At the GW (G0W0 from PBE) level, cubic CdSe (space group F-43m) shows a calculated smallest direct gap of 1.265 eV. In experiments on CdSe (F-43m), the band gap is 1.7 eV (zincblende, 300 K).
According to DFT (PBE), Pb₂ScNbO₆ (space group Pmm2) has a calculated smallest direct gap of 2.318 eV. In experiments on Pb2ScNbO6 (alloy, Pm-3m), the band gap is 3.2 eV (optical absorption edge).
At the PBE0@PBE level, Li₁₂Au₄SO₁₁ (space group Amm2) shows a calculated smallest direct gap of 3.734 eV.
At the mBJ level, RbBiZr₂O₆ (space group P4/mmm) shows a calculated smallest direct gap of 3.761 eV.
At the HSE06 hybrid DFT level, Sn₃Ge₄SeTe₆ (space group Cm) (-2% biaxial strain in the (001) plane) shows a calculated smallest direct gap of 0.615 eV.
At the DFT-LDA level, Ge₂As₂Te₅ (space group P-3m1) (+2% biaxial strain in the (0001) plane) shows a calculated smallest direct gap of 0.305 eV.
According to HSE06@PBE, a 2D form of SnSe₂ has a calculated smallest direct gap of 1.753 eV.
At the GW (G0W0 from LDA) level, InAl2As3 (space group P3m1) shows a calculated smallest direct gap of 0.922 eV.
At the HSE06@PBE level, ordered HfS₀.₄Se₁.₆ (space group P-3m1) shows a calculated smallest direct gap of 2.140 eV.
At the HSE06@PBE level, InGaN2 (space group Cm) (-1.5% uniaxial strain along [001]) shows a calculated smallest direct gap of 1.536 eV. In the lab, In0.5Ga0.5N (alloy, wurtzite, P63mc) shows a band gap of 1.75 eV (film, 295 K, optical absorption).
At the HSE06@PBE level, Sn₃MgO₄ (space group P4mm) shows a calculated smallest direct gap of 2.462 eV.
According to GW (G0W0 from PBE), matlockite-type PbFBr has a calculated smallest direct gap of 4.009 eV.
According to GW (G0W0 from PBE), ordered Sn₀.₅Ge₀.₅S₂ (space group P-3m1) (+3.38% shear strain between [11-20] and [0001]) has a calculated smallest direct gap of 1.698 eV.
According to HSE06@PBE, a 2D form of SnSSe (+6% biaxial strain in its plane) has a calculated smallest direct gap of 1.905 eV.
According to PBEsol+SOC, InAl₃P₂As₂ (space group Pmm2) has a calculated smallest direct gap of 1.233 eV.
According to HSE06 hybrid DFT, a 2D form of Sb₄S₃SeTe₂ (+4% uniaxial strain along a shortest lattice vector) has a calculated smallest direct gap of 1.260 eV.
At the GW (G0W0 from PBEsol) level, Ruddlesden-Popper Sr2TiO4 (space group I4/mmm) (+1.5% biaxial strain in the (100) plane) shows a calculated smallest direct gap of 4.080 eV.
At the HSE06 hybrid DFT level, Li₂Se (space group Fm-3m) shows a calculated smallest direct gap of 4.724 eV.
At the PBEsol+D3 level, InAl₅N₆ (space group P31m) shows a calculated smallest direct gap of 3.200 eV.
According to PBE0, HfO2 (space group Pbcn) has a calculated smallest direct gap of 7.214 eV. Experimentally, HfO2 (monoclinic, P21/c) has a smallest direct gap of 5.61 eV (powder, 300 K, diffuse reflectance).
According to DFT (PBE), BN (space group F-43m) has a calculated smallest direct gap of 8.858 eV. Experiment gives BN (hexagonal layered, P63/mmc) a smallest direct gap of 6.36 eV (film, 300 K, photocurrent excitation spectroscopy).
According to LDA (VWN), 2H-WSSe has a calculated smallest direct gap of 1.702 eV. In the lab, WSSe (alloy, P63/mmc) shows an optical gap of 1.77 eV (1 layer, micro-photoluminescence peak).
According to r2SCANh, K6NBr3 (space group Fm-3m) has a calculated smallest direct gap of 0.501 eV.
According to r2SCAN meta-GGA, tetragonal BaTiO3 (space group P4mm) (+2% biaxial strain in the (110) plane) has a calculated smallest direct gap of 2.745 eV. In the lab, unstrained BaTiO3 (tetragonal, P4mm) shows a smallest direct gap of 3.13 eV (single crystal, 298 K, from k^2 extrapolation, optical absorption edge).
At the GW (G0W0 from PBE) level, ordered Sn₀.₅Si₀.₅C (space group P3m1) shows a calculated smallest direct gap of 2.729 eV.
At the HSE06@PBE level, BePbF₄ (space group Pnma) (at 2 GPa) shows a calculated smallest direct gap of 6.569 eV.
According to DFT-LDA, marcasite-type RuSb₂ (+2.4% biaxial strain in the (001) plane, other dimensions held) (remark: doubtful: the gap is so narrow that the bands may be crossed or inverted) has a calculated smallest direct gap of 0.475 eV. As measured, unstrained RuSb2 (orthorhombic marcasite-type, Pnnm) has a smallest direct gap of 0.79 eV (single crystal, along c, infrared reflectivity).
According to GW (G0W0 from PBE), B4 MgS (+0.8% biaxial strain in the (0001) plane) has a calculated smallest direct gap of 4.998 eV.
According to DFT (PBE), MgCl₂ (space group P6₃/mmc) has a calculated smallest direct gap of 3.959 eV. As measured, MgCl2 (R-3m) has a band gap of 7.5 eV (estimated from Cl K X-ray emission and absorption spectra).
According to DFT (PBE), Pb₂HfTiO₆ (space group P4mm) (+0.5% uniaxial strain along [001]) has a calculated smallest direct gap of 2.777 eV.
At the DFT (PBEsol) level, Sc₆InN₇ (space group R-3m) (at 6 GPa) (remark: doubtful: the gap is so narrow that the bands may be crossed or inverted) shows a calculated smallest direct gap of 1.038 eV.
According to GW (G0W0 from LDA), tetragonal PbTiO₃ (space group P4mm) has a calculated smallest direct gap of 3.753 eV.